Calculated properties

Formula	Symmetry	Case	Functional	Remark	Result	experimental value
monoclinic Tl₂CaI₄	C2/m, #12	under 3 GPa pressure	r²SCAN	-	calculated smallest direct gap 3.168 eV	-
trigonal Hg₂Cd₄STe₅	P3m1, #156	(0001)-plane biaxial strain: +2%	M08-HX	-	calculated smallest direct gap 2.563 eV	-
rhombohedral Ga₂CaP₂O₇	R32, #155	-	LDA	-	calculated smallest direct gap 3.618 eV	-
InAl4Sb4P	Cm	-	TPSSh	-	calculated smallest direct gap 1.374 eV	-
tetragonal Zn₂GeSiSb₄	I-4, #82	-	PBEsol+D3(BJ)	doubtful: the gap is so narrow that the bands may be crossed or inverted	calculated smallest direct gap 0.103 eV	-
cubic ZnMg₃Te₄	P-43m, #215	(111)-plane biaxial strain: +1.5%	WC	-	calculated smallest direct gap 1.869 eV	-
In2Ga2AlAs5	I-4m2	-1.6% biaxial strain in the (001) plane	HSE06	-	calculated smallest direct gap 1.126 eV; energy relative to the unstrained cell 4.293 meV/atom; mean in-plane stress, positive in tension -1.750 GPa	-
triclinic BiLa₃Sc₄O₁₂	P1, #1	-	CAM-B3LYP	-	calculated smallest direct gap 7.638 eV	-
AgInTe2	I-42d	-	M11	-	calculated smallest direct gap 5.039 eV	smallest direct gap 1.12 eV (300 K, absorption)
SrSe	P63/mmc	on the lattice of SrTe	GLLB-SC	-	calculated smallest direct gap 4.304 eV	unstrained SrSe (phase not stated): smallest direct gap 4.47 eV (2 K, at X)
rhombohedral zirconium(IV) selenide (ZrSe₂)	R-3m, #166	-	LDA	-	calculated smallest direct gap 1.002 eV	ZrSe2 (P-3m1): smallest direct gap 1.61 eV
15R-zinc(II) sulfide	R3m, #160	uniaxial strain ε = -3% along [1-100]	DSH	-	calculated smallest direct gap 3.958 eV	unstrained ZnS (sphalerite, F-43m): band gap 3.6 eV
triclinic Pb₅CdS₂Se₄	P1, #1	same cell size and shape as CdHg₅S₂Se₄	optB88-vdW	-	calculated smallest direct gap 0.603 eV	-
orthorhombic GaInSc₂N₄	Amm2, #38	-	PBE0	-	calculated smallest direct gap 3.802 eV	-
thortveitite-type Sc2Ge2O7	C2/m	-1.5% biaxial strain in the (100) plane	HSE06	-	calculated smallest direct gap 6.423 eV; energy relative to the unstrained cell 3.726 meV/atom; mean in-plane stress, positive in tension -3.196 GPa	-
BaV2As2O11	R-3m	-	DD-PBE0	-	calculated smallest direct gap 1.803 eV	-